AlB2-type HfB2 in P6/mmm by r2SCAN+rVV10 => stiffness matrix element C33 463 GPa, stiffness matrix element C44 274 GPa, stiffness matrix element C66 281 GPa
C1 Nb2 in Pnma by vdW-DF3-opt2 => formation energy -0.55 eV/atom [experiment: C1 Nb2 (β): formation enthalpy = -195 kJ/mol (298.15 K)]
B1 C1 Mo2 in Cmcm by B3LYP => unit-cell parameter a 3.113 Å, b lattice parameter 17.559 Å, c 3.069 Å
Ni2NbSn in Fm-3m by optB86b-vdW => unit-cell parameter a 6.158 Å [experiment: a = 6.157 Å (experimental value quoted from Waki et al.)]
cubic NaClO3 by revPBE => polycrystalline shear modulus G 9.60 GPa, effective isotropic Young modulus Y 24.2 GPa, Poisson coefficient ν in the isotropic approximation 0.259, stiffness matrix element C11 29.9 GPa, stiffness matrix element C12 10.1 GPa, stiffness matrix element C13 10.1 GPa [experiment: shear modulus = 13.8 GPa (cubic, 298 K, Hill average of single-crystal constants, ultrasonic pulse), Poisson's ratio = 0.277 (cubic, 298 K, Hill average of single-crystal constants, resonance), C11 = 50.9 GPa (cubic, single crystal), C12 = 14.2 GPa (cubic, single crystal, 298 K)]
skutterudite CeRu4P12 by BEEF-vdW => mean atomic volume 15.6 Å³ per atom
Ga1 Pd2 Zr1 in Fm-3m by hybrid DFT (HSE06) => mean atomic volume 16.5 Å³ per atom
Ca1 P2 Zn2 in P-3m1 by RPBE => unit-cell parameter a 4.086 Å, c 6.929 Å [experiment: a = 4.038, c = 6.836 Å (trigonal P-3m1 Zintl phase, powder X-ray diffraction refinement)]
Na2 O3 S1 in P-3 by DFT (PBEsol) => calculated E_g 4.83 eV
I3 Pb1 Tl1 in Cmcm by revTPSS => mean atomic volume 41.7 Å³ per atom [experiment: volume = 40.81 Å³/atom (diffraction)]
Ce1 S1 in Fm-3m by vdW-DF3-opt2 => magnetization M 0.00 μB per atom
columbite CoNb2O6 by PBE+D3 (remark: D3 may have made this false) => static dielectric constant 29.7 [experiment: static permittivity = 22 (ceramic, at 6.7 GHz)]
ScNi2 in Fd-3m by DFT (r2SCAN) => mean atomic volume 13.4 Å³ per atom [experiment: volume = 13.72 Å³/atom (diffraction)]
stannite Cu2CdSnSe4 in I-42m by HSE06+D3 => calculated E_g 0.77 eV [experiment: band gap = 0.96 eV]
Na3Sn2ClF6 in R-3c, on the r2SCAN structure by r2SCAN0 => calculated E_g 5.20 eV [experiment: optical gap = 3.88 eV (UV-vis-NIR diffuse reflectance edge)]
zircon-type TbPO4 by hybrid DFT (HSE06) => static dielectric constant 8.5 [experiment: static permittivity = 8.5 (ceramic, microwave frequency)]
δ-Ni2Si by r2SCANh => stiffness matrix element C33 383 GPa, stiffness matrix element C44 70.1 GPa, stiffness matrix element C66 93.7 GPa
Rh2VSn in I4/mmm by revPBE => formation energy -0.40 eV/atom
Na5Al3F14 in P4/mnc by revTPSS => formation energy -3.21 eV/atom [experiment: formation enthalpy = -7580 kJ/mol (298 K, thermochemical tables)]
L12 TaRh3 by r2SCANh => mean atomic volume 14.3 Å³ per atom [experiment: volume = 14.38 Å³/atom (diffraction)]
Cl1 Fe1 O1 in Pmmn, using the Hubbard-U-corrected r2SCAN-rVV10 structure by r2SCANh => calculated minimum vertical gap between the valence and conduction bands 2.53 eV
B4C in Cm by r2SCAN+D4 => bulk modulus B 247 GPa [experiment: B4C (rhombohedral boron carbide, R-3m): bulk modulus = 243 GPa (single crystal, single-crystal synchrotron XRD in diamond anvil cell to 74 GPa)]
apatite Ca5(PO4)3F by rev-vdW-DF2 => unit-cell parameter a 9.381 Å, c 6.867 Å [experiment: a = 9.39, c = 6.88 Å (fluorapatite)]
double perovskite Cs2NaFeCl6 in Fm-3m by DFT (r2SCAN) => formation energy -1.84 eV/atom
1T-PtS2 in P-3m1 by optB86b-vdW => calculated minimum vertical gap between the valence and conduction bands 0.69 eV
Zr2Ga in I4/mcm by MS2 => mean atomic volume 20.1 Å³ per atom [experiment: volume = 20.39 Å³/atom (diffraction)]
rutile SnO2 in P42/mnm by r2SCAN, Reuss's bound at 300 K => bulk modulus B 197 GPa [experiment: bulk modulus = 212.3 GPa (adiabatic)]
cubic Laves phase ScAl2 by AM05 => formation energy -0.49 eV/atom [experiment: formation enthalpy = -141.6 kJ/mol (reaction calorimetry)]
Ba1 Ho2 O5 Zn1 in Pnma by B3LYP => unit-cell parameter a 12.394 Å, b lattice parameter 5.736 Å, c 7.135 Å [experiment: a = 7.071, b = 12.342, c = 5.712 Å (orthorhombic green phase (BaY2CuO5 type), (Pbnm setting, x-ray powder Rietveld refinement, on the paper's own axes)]
ZnCr2O4 in Fd-3m by vdW-DF2 => bulk modulus B 161 GPa [experiment: bulk modulus = 183.1 GPa (spinel)]
skutterudite CeFe4P12 by BLYP => mean atomic volume 14.8 Å³ per atom
orthorhombic perovskite TbScO3, structure from r2SCAN relaxation by G₀W₀@r2SCAN (remark: 4f levels left out) => calculated minimum vertical gap between the valence and conduction bands 7.16 eV [experiment: TbScO3 (Pnma): optical gap = 5.61 eV (extrapolated as a direct edge, at an unstated temperature, by spectroscopic ellipsometry, on a film)]